Calculated properties

With DD-PBE0, we obtain for CaCl$_4$ (P$\bar{1}$) a calculated E$_{gap}$ of 5.0 eV.

With RS-DDH, we obtain for Sr5MgO6 (C2/m) a calculated E$_{gap}$ of 5.9 eV.

Calculations on ZnCu$_2$Mg (Cmmm) (lattice parameters set to MgPd$_2$Zn values) with GGA-PBEsol yield a calculated E$_{gap}$ of 0.0 eV.

With HSE, we obtain for GaAlN$_2$ (Pmn2$_1$) a calculated E$_{gap}$ of 4.3 eV.

Calculations on ZnHgTe$_2$ (I$\bar{4}$2d) (4.5 GPa) with HISS yield a calculated E$_{gap}$ of 1.7 eV.

Calculations on AlMo$_6$Ge (Pm$\bar{3}$) with HISS yield a calculated E$_{gap}$ of 0.0 eV.

With HSE, we obtain for AlGaPbS$_4$ (P4/nbm) a calculated E$_{gap}$ of 2.5 eV.

Calculations on NbTe$_2$Br$_2$ (P$\bar{1}$) (under biaxial strain of +3% in the (001) plane) with rVV10 yield a calculated E$_{gap}$ of 0.3 eV.

Calculations on Cd3Mg3S2Se4 (P3m1) with vdW-DF3-opt1 yield a calculated E$_{gap}$ of 1.3 eV.

Calculations on AlSiCN (P3m1) (8 GPa) with evGW0@r2SCAN yield a calculated E$_{gap}$ of 4.9 eV.

With r2SCAN+rVV10, we obtain for AlYSe$_3$ (R3m) (lattice parameters set to BiAlSe$_3$ values) a calculated E$_{gap}$ of 1.7 eV.

With HISS, we obtain for NiRh$_2$AlC (P4/mmm) a calculated E$_{gap}$ of 0.0 eV.

With HSEsol, we obtain for ZnMgGe$_2$As$_4$ (I$\bar{4}$) a calculated E$_{gap}$ of 1.2 eV.

With r²SCAN, we obtain for Cu$_2$SrTe$_2$ (P$\bar{3}$m1) a calculated E$_{gap}$ of 1.2 eV.

With evGW0@r2SCAN, we obtain for Ag2CdSnSe4 (I-42m) (+1.5% biaxial strain in the (110) plane) a calculated E$_{gap}$ of 0.5 eV.

Calculations on SrRuGe3 (I4mm) with HSE yield a calculated E$_{gap}$ of 0.0 eV.

Calculations on GaMnSi (I4/mmm) (under biaxial strain of +2% in the (001) plane) with GGA-PBEsol yield a calculated E$_{gap}$ of 0.0 eV.

Calculations on Sr2Sc2InGa (Imma) with optPBE-vdW yield a calculated E$_{gap}$ of 0.0 eV.

Calculations on Mg$_2$TaHf (P4/mmm) with HSE12 yield a calculated E$_{gap}$ of 0.0 eV.

With GGA-PBEsol, we obtain for Mn$_2$BeO$_3$ (Imm2) (lattice parameters set to BeZn$_2$O$_3$ values) a calculated E$_{gap}$ of 0.0 eV.

Calculations on Ni$_5$SiAs (P4/mmm) with LDA yield a calculated E$_{gap}$ of 0.0 eV.

With HSE06+D3(BJ), we obtain for AlTe (R3m) a calculated E$_{gap}$ of 1.5 eV.

Calculations on GaPd$_2$Mg (Cmcm) with HSEsol yield a calculated E$_{gap}$ of 0.0 eV.

With GGA-PBEsol, we obtain for CuCa$_2$O$_3$ (Immm) (uniaxial strain ε = +0.5% along [001]) a calculated E$_{gap}$ of 0.0 eV. Experiment gives unstrained CuCa2O3 (Immm) a band gap of 1.7 eV (electron spectroscopy).

With HSE12s+SOC, we obtain for WNb2CN2 (Amm2, orthorhombic) a calculated E$_{gap}$ of 0.0 eV.

With r2SCAN+D3(BJ)-ATM, we obtain for ZnTi$_4$ (I4/mmm) (ε$_{biax}$ = +2.4% in the (100) plane, all other strains zero) a calculated E$_{gap}$ of 0.0 eV.

With r2SCAN+SOC, we obtain for Al$_3$GaSc$_2$ (Pmm2) a calculated E$_{gap}$ of 0.0 eV.

Calculations on Bi$_4$SnS$_7$ (P$\bar{3}$m1) (uniaxial strain ε = -1.2% along [11$\bar{2}$0]) with PBE0 yield a calculated E$_{gap}$ of 1.6 eV.

With GGA-PBEsol, we obtain for MgTe (F-43m) (+1.6% biaxial strain in the (001) plane, other dimensions held) a calculated E$_{gap}$ of 2.2 eV. In experiments on unstrained MgTe (F-43m), the band gap is 3.5 eV (quoted in the Experimental column of Table 1).

Calculations on GaScN$_2$ (Pmc2$_1$) (lattice parameters set to ScAlN$_2$ values) with DSH yield a calculated E$_{gap}$ of 2.9 eV.

With HSE, we obtain for antiperovskite Mg$_3$NSb a calculated E$_{gap}$ of 1.4 eV. Measurements on Mg3NSb (Pm-3m) find a smallest direct gap of 1.3 eV (film, 295 K, optical absorption onset).

With SOGGA, we obtain for BeSiP2 (I-42d) a calculated E$_{gap}$ of 1.0 eV.